First-principles data

CsGeCl3 [R3m]; r²SCAN+rVV10; atomic volume 31 A^3/atom
lead dichloride [P42/mnm, tetragonal]; DFT (LDA); atomic volume 31 A^3/atom [experiment: PbCl2 (Pnma): volume = 25.91 Å³/atom (diffraction)]
Zr5TiN6 [C2/m, monoclinic], +1.5% strain applied along the [001] axis; DFT-PBEsol; atomic volume 12 A^3/atom
TiVGe4 [F222], +2% uniaxial strain along [010]; DFT-r2SCAN; atomic volume 15 A^3/atom
Ca4Mn4P3 [Cmcm, orthorhombic]; DFT-PBE; atomic volume 19 A^3/atom
ordered CdS0.5Se0.5 [P3m1, trigonal], +1% strain applied along the [11-20] axis; PET-MAD-S 1.6 (machine-learned potential); atomic volume 27 A^3/atom
Hg2ZnSeTe2 [I-4m2, tetragonal]; DFT-PBEsol; atomic volume 30 A^3/atom
TiWTe8 [P422, tetragonal], +2.4% (001) biaxial strain; DFT-PBEsol; atomic volume 29 A^3/atom
Sr2ZrRuO6 [I4/m, tetragonal]; DFT-r2SCAN; atomic volume 13 A^3/atom
dimagnesium silicide [Fm-3m, cubic]; r²SCAN+SOC; atomic volume 21 A^3/atom [experiment: volume = 21.22 Å³/atom (diffraction)]
Cd2ScAl3O8 [R-3m, rhombohedral]; DFT-PBEsol; atomic volume 11 A^3/atom
cobalt digermanide [P-3m1, trigonal], external pressure of 4 GPa; DFT-PBEsol; atomic volume 14 A^3/atom